DFT results

Compound  Space group  System  Functional  Mean atomic volume [Å3/atom]  lab value
Zn$_3$Cu$_2$Ta  P4/mmm  -  vdW-DF2  15.3  -
GeSi5  Imm2  -1.5% uniaxial strain along [010]  Tersoff (force field)  20.3  -
Zn$_3$LaMg$_2$  P6/mmm  -  r²SCAN-L  20.2  -
Sn$_4$AgIr  P4/mmm  -  MS-B86bl  23.2  -
B2 RuV  Pm-3m  +4.5% uniaxial strain along [111]  OFR2  13.4  unstrained RuV (Pm-3m): volume = 13.50 Å³/atom (diffraction)
TiGeN$_2$O  Cc  -  CAM-B3LYP+SOC  15.3  -
Pt$_2$ZrSSe$_5$  P3m1  +2.25% uniaxial strain along [0001]  HSE06+D3(BJ)  20.6  -
YNbSn  P4/nmm  -  DFT (PBEsol)  23.2  -
PbF$_2$  Fm-3m  -  DFT-LDA  16.3  volume = 17.38 Å³/atom (diffraction)
TiVB4  P6/mmm  1 + 1 superlattice  DFT (PBEsol)  8.0  -
SnTiO$_4$  I4$_1$md  -  DFT (PBEsol)  11.3  -
Sr$_2$BaAs$_2$  P-3m1  -  PBEsol+D3  33.8  -
ZnCoSi  P2$_1$/m  -  SevenNet-0 (machine-learned potential)  13.6  -
Al$_4$ScSb$_5$  I-4  -  r2SCAN meta-GGA  30.8  -
ruarsite (RuAsS)  -  -  rev-vdW-DF2  16.6  -
Al$_4$In$_3$As$_7$  R3m  -  PET-OMat-S (machine-learned potential)  26.0  -
TaRbOIBr$_3$  P1  -  HSE06+D3(BJ)  28.7  -
YLa$_3$O$_4$Br$_2$I$_2$  I4mm  -  rVV10  23.9  -
Li3NbSe3Te  R3m  -  PET-OMAD-S (machine-learned potential)  30.5  -
Al$_2$GaInP$_3$As  Cm  -  rev-vdW-DF2  22.7  -
Sn$_3$Rh$_3$Zr$_3$Li$_2$Na  Imm2  at 12 GPa  DFT (PBEsol)  15.6  -
HgRh$_2$Nb  I4/mmm  +2% biaxial strain in the (001) plane  r2SCAN meta-GGA  16.2  -
Li3PSe4  I-42m  -  DFT (PBEsol)  22.7  -
InSbSeTe$_2$  C2/m  +3% uniaxial strain along [010]  HSE06+D3(BJ)  28.5  -